First-principles data

We ran PBEsol on CaNiH3 (Pm-3m) and found that its atomic volume is 8.4 A^3/atom. Experiment gives it a volume of 8.96 Å³/atom (diffraction). We ran PBEsol on TiPdGe (F4̄3m) (at 5 GPa) and found that its atomic volume is 16.5 A^3/atom. Measurements on TiPdGe (P-62m) at ambient pressure find a volume of 15.52 Å³/atom (293 K, diffraction). When Na4Br3Cl (Pm-3m) is calculated with PET-OMAD-S (machine-learned potential), the atomic volume is 25.2 A^3/atom. We ran PET-MAD-S 1.6 (machine-learned potential) on niobium gallium carbide MAX phase and found that its atomic volume is 14.5 A^3/atom. When zinc-blende CdTe (F-43m) (at 3 GPa) is calculated with MACE-MPA-0 (machine-learned potential), the atomic volume is 34.1 A^3/atom. As measured, CdTe (F-43m) at ambient pressure has a volume of 34.01 Å³/atom (diffraction). When ordered Sn₀.₅Si₀.₅O₂ (I4̄) is calculated with PET-OMat-S (machine-learned potential), the atomic volume is 18.5 A^3/atom. We ran r2SCAN on Ti₂RuAl (P3m1) and found that its atomic volume is 15.7 A^3/atom. When TiNbC₂ (P4/mmm) is calculated with PET-OMAD-S (machine-learned potential), the atomic volume is 10.5 A^3/atom. When ordered AlSb₀.₂₅P₀.₇₅ (P4̄3m) is calculated with PBE, the atomic volume is 23.0 A^3/atom. We ran PBEsol on 3R-copper indium oxide and found that its atomic volume is 13.6 A^3/atom. As measured, it has a volume of 13.60 Å³/atom (diffraction). When B2 cesium chloride is calculated with PBE+D3, the atomic volume is 36.9 A^3/atom. When CsCl (Pm-3m) is measured, the volume is 34.84 Å³/atom (diffraction). We ran AM05 on indium (I4/mmm) and found that its atomic volume is 26.0 A^3/atom. Experiment gives In (I4/mmm) a volume of 25.49 Å³/atom (diffraction). We ran SCAN on lithium fluoride (-0.5% biaxial strain in the (111) plane) and found that its atomic volume is 8.0 A^3/atom. Experimentally, unstrained LiF (Fm-3m) has a volume of 8.17 Å³/atom (diffraction). We ran LDA on CaBe2P2 (P-3m1) and found that its atomic volume is 15.3 A^3/atom. When body-centered cubic potassium (-1% uniaxial strain along [110]) is calculated with PBE+D4, the atomic volume is 71.2 A^3/atom. Experimentally, unstrained K (Im-3m) has a volume of 71.77 Å³/atom (66 K, diffraction). We ran AM05 on tetragonal rutile tin dioxide (+0.75% biaxial strain in the (001) plane) and found that its atomic volume is 12.7 A^3/atom. As measured, unstrained SnO2 (P42/mnm) has a volume of 11.97 Å³/atom (diffraction).